Computed values

Ba₂DyBiO₆ (Fm3̄m) was studied in DFT (r2SCAN), where its volume equals 15.9 Å³/atom. As measured, it has a volume of 15.81 Å³/atom (diffraction).
Ba(BF₄)F (Pmn2₁) was studied in DFT (r2SCAN), where its largest Pockels coefficient equals 0.47 pm/V, its largest n3r equals 1.48 pm/V and its largest n3r over the permittivity along the field equals 0.24 pm/V.
Within r²SCAN+U, eldfellite (NaFe(SO₄)₂) is found to have a theoretical least direct gap of 2.41 eV.
MnNi₆Zn (P4/mmm) was studied in DFT (PBEsol), where its current weighted mean free path at 300 K equals 20 nm and its currents spin polarisation towards the majority equals 55 %.
Within r²SCAN+rVV10, IrAsS₄ (C2/m) (calculated at 600 K) is found to have a lattice thermal conductivity within one 100 nm grain (a) of 2.5 W/(m K), a lattice thermal conductivity within one 100 nm grain (b) of 12 W/(m K) and a lattice thermal conductivity within one 100 nm grain (c) of 9.8 W/(m K).
Cu₂SnTe₃ (Imm2) (calculated at 300 K) was studied in r²SCAN+rVV10, where its lattice thermal conductivity equals 8.3 W/(m K), its isotopically pure lattice thermal conductivity equals 8.5 W/(m K), its lattice thermal conductivity in 100 nm grains equals 4.0 W/(m K), its lattice thermal diffusivity equals 5.9 mm²/s, its isochoric heat capacity equals 1.42 MJ/(m³ K) and its heat capacity weighted anharmonic linewidth percent of frequency equals 1.4. As measured, Cu2SnTe3 (phase not stated) has a thermal conductivity of 14.4 W/(m K) (sample with excess Te).
Conduction-band electrons in PdSnS (Pca2₁) was studied in r²SCAN+SOC (remark: The undoped crystal's own electrons and holes change the coefficient by 10 μV/K or more up to 10¹⁸ per cm³ at 300 K, up to 10¹⁹ at 600 K and up to 10²⁰ at 900 K, and the second set's often at heavier doping and lower temperature too. Those values hang on the gap, and on giving electrons and holes the same relaxation time. r2SCAN usually makes a gap too narrow. HSE06 gives these bands a gap of 0.33 eV), where its highest power factor over relaxation time (300 K) equals 11 ×10¹⁰ W/(m K² s), its highest power factor over relaxation time (600 K) equals 34 ×10¹⁰ W/(m K² s) and its highest power factor over relaxation time (900 K) equals 59 ×10¹⁰ W/(m K² s).
Within r²SCAN+rVV10, Y₂Se₂S (Immm) (calculated at 300 K) is found to have a lattice thermal conductivity within one 100 nm grain (a) of 6.9 W/(m K), a lattice thermal conductivity within one 100 nm grain (b) of 6.7 W/(m K) and a lattice thermal conductivity within one 100 nm grain (c) of 2.3 W/(m K).